GGA-PBEsol run on orthorhombic Sr2CoAuIn4 (Amm2) finished: energy of formation = -0.4 eV per atom
GGA-PBEsol run on tetragonal ordered AlAs0.75Sb0.25 (P-4m2) finished: hole mass (harmonic mean over directions) = 0.217 m_e
HSE run on rhombohedral CsRb2Ag3As2 (R-3m), (0001) biaxial strain, ε = -3% finished: calculated band gap = 1.9 eV
r²SCAN run on tetragonal NbMoO5 (P4/n), with the lattice vectors of VMoO5 finished: density of states within about 0.4 eV of the Fermi level = 0.356 states/eV per atom
MS2 run on tetragonal FePtAuCu (I-4m2) finished: density of states within about 0.2 eV of the Fermi level = 0.512 states/eV per atom, mean Fermi velocity = 3.887 10⁵ m/s, spin polarisation near the Fermi level = -55.53 %, largest spin moment on one atom = 3.147 μB
PET-MAD-S 1.6 (machine-learned potential) run on PbHgS2 (P4/mmm) finished: lowest optical phonon at the zone centre (negative if imaginary) = 25.16 cm⁻¹
GGA-PBEsol run on RuCo6Ag3 (P3m1), +2.4% uniaxial strain along [1-100] finished: lattice constant a = 2.671 Å, lattice constant c = 21.07 Å, density = 10.09 g/cm³, mean distance to the nearest neighbour = 2.471 Å, shortest distance from Co to its first shell of neighbours = 2.365 Å, longest distance from Co to its first shell of neighbours = 2.742 Å
HSE run on tetragonal Pt2CoAl2 (I4/mmm), with the lattice vectors of Ru2CoAl2 finished: density of states within about 0.2 eV of the Fermi level = 0.268 states/eV per atom, spin polarisation near the Fermi level = -7.66 %, largest spin moment on one atom = 2.422 μB
DSH run on tetragonal Rb2MgMnF6 (P4/mmm), (001) biaxial strain, ε = +1.5% (remark: not the ground state) finished: largest spin moment on one atom = 4.725 μB
GGA-PBEsol run on rhombohedral cesium lead bromide (R-3c) finished: volume = 39 Å³ per atom [expt.: CsPbBr3 (Pnma): volume 39.66 Å³/atom (293 K, diffraction)]
GGA-PBEsol run on orthorhombic Y2ScBN4 (Pmmm) finished: energy of formation = -0.7 eV per atom
r²SCAN run on trigonal ordered Mg0.5Zn0.5Se (P3m1) finished: mean electron mass = 0.16 electron masses
LDA run on trigonal Bi2Au2Sn (P3m1) finished: density of states within about 0.2 eV of the Fermi level = 0.561 states/eV per atom
GGA-PBEsol run on orthorhombic Hf2Ta3Al6 (Cmmm) finished: volume = 17 Å³ per atom
LDA run on L12 titanium trialuminide (Pm-3m) finished: density of states within about 0.2 eV of the Fermi level = 0.595 states/eV per atom, mean Fermi velocity = 5.188 10⁵ m/s
r²SCAN run on TiNi2Si6 (P-3m1), -3% biaxial strain in the (0001) plane finished: volume = 13 Å³ per atom
PBEsol+DMFT run on monoclinic ordered Hf0.25Zr0.5Ti0.25N (C2) finished: largest lasting moment of a d shell in the paramagnet = 0.149 μB, largest instantaneous moment of a d shell = 1.450 μB, mass enhancement of the quasiparticles = 1.109
GGA-PBEsol run on D019 Fe3Ge (P63/mmc), spins up-up-down-down (remark: doubtful) finished: density of states within about 0.4 eV of the Fermi level = 1.107 states/eV per atom
PET-OMat-S (machine-learned potential) run on tetragonal HfCoAl5 (P4/mmm) finished: volume = 16 Å³ per atom
GGA-PBEsol run on monoclinic MgAlSc8Cd2Zn4 (P2/m) finished: density of states within about 0.4 eV of the Fermi level = 0.843 states/eV per atom
r²SCAN-L run on Zr2Nb2Ge3 (C2/m) (remark: doubtful: it includes the strain energy of another functional's geometry) finished: energy of formation = -0.4 eV per atom
GGA-PBEsol run on monoclinic MnRu5Sn6 (C2/m) finished: net moment = 0.4 μB per atom
r²SCAN run on tetragonal TiW2Re4 (I4mm) finished: density of states within about 0.2 eV of the Fermi level = 0.729 states/eV per atom
r²SCAN run on orthorhombic ordered W0.75Mo0.25O3 (Pmm2), (010) biaxial strain, ε = -1% (remark: doubtful) finished: mean electron mass = 0.27 electron masses